Calculated properties

HISS predicts that Mg2Hg2RhNi (space group C2) has a density of states within about 0.4 eV of the Fermi level of 0.280 states/eV per atom and an energy of mixing from Mg4RhNi and Hg4RhNi in the I422 structure of -73.95 meV/atom. PBEsol predicts that diindium pentatelluride (space group I4/m) has a hole mass (harmonic mean over directions) of 0.286 m_e, a shear modulus (Hill average) of 15.24 GPa, a Young's modulus (Hill average) of 36.45 GPa, an elastic constant C11 of 43.01 GPa and an elastic constant C12 of 4.02 GPa. PBEsol predicts that NbNiCuAl (space group P63mc) has a volume of 13.6 Å³/atom. WC predicts that Ga2S2Te (space group I41md) (remark: doubtful: it includes the strain energy of another functional's geometry) has a formation energy of -0.56 eV/atom. rMS-RPBEl predicts that YCo4Ga (space group F-43m) (-3% uniaxial deformation along [001]) has a magnetic moment of 0.87 μB/atom. Experiment gives unstrained YCo4Ga (alloy, P6/mmm) a saturation moment per atom of 0.7167 μB (4 K, magnetisation to 9 T). LAK predicts that Ta2AlCo5 (space group C222) (remark: doubtful: it includes the strain energy of another functional's geometry) has an energy of mixing from TaAl3 and TaCo3 in the I4/mmm structure of -20.90 meV/atom. SevenNet-0 (machine-learned potential) gives PdCo2Sn4 (space group R-3m) (remark: without LO-TO splitting) a highest zone-center phonon of 198 cm-1. BEEF-vdW gives AgAuPbO2 (space group C2/c) an electron effective mass of 0.49 m_e. PBEsol gives MnFe2In3 (space group Cmmm) a theoretical band gap of 0.00 eV. HISS gives ordered GeS0.8Se0.2 (space group I4/mmm) a theoretical smallest direct gap of 0.429 eV. PET-OMat-S (machine-learned potential) gives CaPtPb2O6 (space group Cmmm) (remark: without LO-TO splitting) a highest zone-center phonon of 576 cm-1. WC gives Ag2BiGaO4 (space group P-3m1) (remark: doubtful: it includes the strain energy of another functional's geometry) a formation energy of -0.86 eV/atom.